Formula  Symmetry  Case  Functional  Remark  Result  measured
Cu8Co  I4/mmm  -  optPBE-vdW  -  formation enthalpy 0.08 eV atom⁻¹  -
Ga2AsBi  R3m  -  r2SCAN meta-GGA  -  N(E) within ~0.2 eV of E_F 0.070 states/eV per atom  -
Al3InN2As2  P3m1  strained +1.2% in shear between [1-100] and [11-20]  MACE-MPA-0 (machine-learned potential)  -  ΔE vs. the undeformed cell 0.188 meV atom⁻¹; shear stress component 0.281 GPa  -
Zn2Cd2SrBa  P-3m1  -  DFT (PBEsol)  doubtful  N(E) within ~0.2 eV of E_F 0.829 states/eV per atom  -
CaFeRuGe2  I-4m2  -  DFT (PBEsol)  -  N(E) within ~0.2 eV of E_F 0.737 states/eV per atom; spin polarization near E_F -52.13 %; Hill-averaged shear modulus G_H 49.45 GPa; Hill Young's modulus E_H 129.2 GPa; elastic constant C11 172.9 GPa; elastic constant C12 74.68 GPa  -
ZrV2N  Cmmm  -  r2SCAN meta-GGA  -  formation enthalpy -0.83 eV atom⁻¹  -
ScI3  R-3  -1.5% biaxial strain in the (0001) plane  r²SCAN+D3(BJ)  -  a-axis length 7.082 Å; unit-cell parameter c 20.63 Å; mass per unit volume 4.733 g/cm^3; mean nearest-neighbor separation 2.873 Å; min. I–1NN distance 2.873 Å; longest I–neighbour distance in the first coordination sphere 2.873 Å  unstrained ScI3 (BiI3 type, R-3): a = 7.135, c = 20.36 Å; unstrained ScI3 (R-3): density 4.7 g/cm³
TaVRu2  P4/mmm  -  MACE-MPA-0 (machine-learned potential)  -  atomic volume 14.9 Å³/atom  -
Ag7Co  I4/mmm  -  r2SCAN meta-GGA  not the ground state  N(E) within ~0.2 eV of E_F 0.296 states/eV per atom; spin polarization near E_F -9.79 %; maximum local spin moment 2.030 μB  -
BaCaAg2Te2F2  P4mm  at 1 GPa  r2SCAN meta-GGA  -  relative change in volume ΔV/V_0 -1.875 %  -
LiBSiS4  I-4  -  TASK  -  CBM effective mass 0.50 m_0  -
Ag2CaS2  P-3m1  -  DFT (PBEsol)  -  K_0 71 GPa  -
GaAl6As5P2  R3m  -  DFT (PBEsol)  without LO-TO splitting  ω_max(Γ) 440 cm-1  -
Cu3Au3As2  Fmmm  -  DFT-LDA  doubtful: it includes the strain energy of another functional's geometry  enthalpy of mixing ΔH_mix from the Pm-3m end members Cu3As and Au3As -6.028 meV atom⁻¹  -
SnNiIn  P42/mmc  -  PET-OMat-S (machine-learned potential)  -  elastic constant C44 12.58 GPa; Voigt-Reuss-Hill Poisson ratio ν_VRH 0.371; polycrystalline longitudinal elastic wave velocity v_l 3.621 km s⁻¹; transverse acoustic velocity v_T in polycrystalline form 1.640 km s⁻¹; elastic Debye temperature θ_D 201.1 K  -
ZnPb3STe2Se  Pm  -1.2% [001] uniaxial strain  DFT (PBEsol)  -  atomic volume 29.4 Å³/atom  -
SnAuSr  P4/nmm  -  HSE06 hybrid DFT  -  calculated bandgap 0.00 eV  -
wolframite-type GaTaO4  P2/c  -1.2% biaxial strain in the (001) plane  B3LYP  -  calculated lowest direct band-gap energy E_dir 5.578 eV; ΔE vs. the undeformed cell 3.628 meV atom⁻¹; average in-plane stress (σ_xx + σ_yy)/2 (tensile > 0) -4.549 GPa  -
CdBa2H6  Fm-3m  -  AFQMC  -  cohesive energy (E_coh) 2.452 eV atom⁻¹  -
ZnCd3Se4  Amm2  strained +2.4% in shear between [010] and [100]  DFT (PBEsol)  without LO-TO splitting  ω_max(Γ) 195 cm-1  -
NiCoPdPt  Imma  -  r2SCAN meta-GGA  -  atomic volume 13.2 Å³/atom  -
baddeleyite-type NbNO  P21/c  +1.5% biaxial strain in the (010) plane, other dimensions held  r²SCAN+D3(BJ)  -  calculated bandgap 2.08 eV  NbNO (P21/c): band gap 2.1 eV (film)
NaSr2TlCl6  R3  -  PET-OMAD-S (machine-learned potential)  -  atomic volume 30.7 Å³/atom  -
BeZn4S3Te2  R3m  -  HLE17  -  CBM effective mass 0.24 m_0  -
Zn2ZrHf  P4/mmm  -  HISS  -  atomic volume 18.1 Å³/atom  -
Zr2Mo  P-3m1  on the lattice of Ta2Mo  HSE06 hybrid DFT  -  N(E) within ~0.2 eV of E_F 1.027 states/eV per atom  -
W2GaC  P63/mmc  -  DFT (PBEsol)  -  K_0 225 GPa  -
hexagonal TiZnO3  -  +2.25% strain along [0001], no Poisson relaxation  r²SCAN+D3(BJ)-ATM  without LO-TO splitting  ω_max(Γ) 698 cm-1  -
Zn3CaO4  R-3m  -  HSE06 hybrid DFT  -  calculated lowest direct band-gap energy E_dir 3.370 eV  -
Zn4STe3  Cm  -  TASK  -  direction-averaged hole mass m_h (harmonic mean) 0.301 m_0  -
AlIrMo3Nb3  R3  -  DFT-LDA  doubtful: the average over energy may be far from the value at the Fermi level itself, and can even change the other way  N(E) within ~0.2 eV of E_F 1.134 states/eV per atom  -
AlZr2N  R-3m  in the unit cell of Ti2AlN  HSE06 hybrid DFT  -  N(E) within ~0.2 eV of E_F 0.240 states/eV per atom; average electron speed at the Fermi level 6.604 10⁵ m/s  -